Computed values

crystal; space group; system; method; computed band gap [eV]; measured
Pd₂TeSeS₂; P2₁; under 8 GPa pressure; r2SCAN; 0.0; -
SnBiSbSe₄; -; 2D form; HSEsol; 0.8; -
Li₂H₂SbCl; Pm; under 7.5 GPa pressure; PBE; 0.0; -
anatase hafnium dioxide; -; biaxial ε∥ = -1%, (001) plane; PBE0@PBE; 7.1; HfO2 (phase not stated): band gap = 6.0 eV (gate oxide)
MgZnGe₂O₄; Pm; 50% unlike-species pairs, Pm ordering; r2SCAN; 2.4; -
WS2; R3m; -; rSCAN; 1.0; optical gap = 2.07 eV (3R)
indium(II) telluride (InTe); R3m; -; PBE+D3(BJ); 0.2; InTe (tetragonal TlSe-type, I4/mcm): band gap = 0.4 eV (77 K, scanning tunnelling spectroscopy)
GeBiSbTe₄; -; 2D form, +0.5% equibiaxial in-plane strain; HSE06@PBE; 0.6; -
CdPbSe₂; P6̄m2; cell parameters taken from CdSnSe₂; rVV10; 0.0; -
HfNbN₂; Cm; -; r²SCAN+rVV10; 0.0; -
α-sodium aluminum dioxide; -; +0.5% [11̄00] uniaxial strain; revPBE; 4.8; -
Sc2CaHfO6; R-3; at 3 GPa; PBE; 4.5; -
clausthalite (lead monoselenide); -; -; LDA; 0.3; band gap = 0.27 eV (powder, diffuse reflectance)
Ga₄PAs₃; P4̄m2; -; HSE06; 1.5; Ga4PAs3 (alloy, F-43m): band gap = 1.72 eV (film, photoluminescence)
TiWO₅; Pmn2₁; biaxial ε∥ = -0.5%, (010) plane; PBEsol; 1.0; -
δ′-dititanium nitride; -; biaxial ε∥ = -0.8%, (001) plane; PBEsol; 0.0; -
CaMnSb₂; I4/mmm; under 8 GPa pressure; r2SCAN; 0.0; -
2H β-gallium monoselenide; -; biaxial ε∥ = +0.8%, (0001) plane; PBE+D3(BJ); 0.7; unstrained GaSe (P63/mmc): band gap = 1.98 eV (295 K, optical absorption)
PbGe₂Te₂Se; P1; -; HSE06@PBE; 0.9; -
CuGeO₂; -; 2D form; PBE; 0.0; -
GeSi₂O₆; C2; -; r²SCANh; 6.4; -
Cd₂SSe; P4̄m2; biaxially strained by +3% in the (001) plane, cell otherwise fixed; HSE06@PBE; 1.5; -
Nb₂WCN₂; P3m1; -1.6% [0001] uniaxial strain; PBE; 0.0; -
NbTa2O6; P-3m1; -1.2% biaxial strain in the (0001) plane; PBE; 0.0; -